First-principles data

formula & symmetry & case & theory & remark & E_vac − E_F [eV] & observed \\
\hline
Sn4Ge3 (001) & C2/m & film thickness 12.3 Å & DFT (PBEsol) & - & 4.25 & - \\
carbon & - & substitutional fluorine impurity in a sheet, 1 in every 32 substituted & DFT (PBEsol) & - & 4.88 & - \\
MoCoSi & - & slab model of the (110) surface, approximately 8 Å thick, indexed in the ordered unit cell, with Pt on the outermost Co sites & AM05 & - & 4.73 & - \\
nickel monotelluride & - & slab model of the (10-10) surface, roughly 14 Å in thickness, outermost Te sites occupied by Se & DFT-LDA & - & 5.09 & - \\
NbNiAl2 (100) & I-4m2 & film thickness 3.8 Å & DFT (r2SCAN) & - & 3.96 & - \\
calcium subnitride (11-20) & R-3m & film thickness 8.9 Å & DFT (PBEsol) & - & 2.36 & Ca2N (R-3m): work function = 3.5 eV (photoemission) \\
ReGe2 (100) & C2/m & film thickness 16.0 Å & DFT (r2SCAN) & - & 4.71 & - \\
ZrTiNbN3 & Imm2 & (010) surface, 8.9 Å film & DFT (PBE) & - & 2.66 & - \\
W2Mo (001) & Fmmm & film thickness 20.0 Å & DFT (r2SCAN) & - & 4.83 & - \\
aluminium & - & slab model of the (110) surface, roughly 7 Å in thickness, outermost Al sites occupied by In & DFT (PBEsol) & - & 3.96 & - \\
VMoN2 & P-3m1 & (10-10) surface, 9.7 Å film & DFT-LDA & - & 4.48 & - \\
InBiPCl & R3m & sheet, 1 layer & DFT-LDA & doubtful & 5.47 & - \\
AuPdSn2 & P-3m1 & (11-20) surface, 6.3 Å film & DFT (PBEsol) & - & 4.23 & - \\
manganese thiophosphate & C2/m & 2D form, 1-layer-thick film & rev-vdW-DF2 & not the ground state & 5.40 & MnPS3 (layered MPS3 structure, C2/m): work function = 5.45 eV (few layers, 13 layers, (001) face, ARPES secondary electron cutoff) \\
copper & - & slab model of the (001) surface, ≈7-Å-thick layer & DFT (PBE) & - & 4.58 & - \\
TiVGe2 (100) & Imm2 & film thickness 8.0 Å & DFT (PBEsol) & - & 3.96 & - \\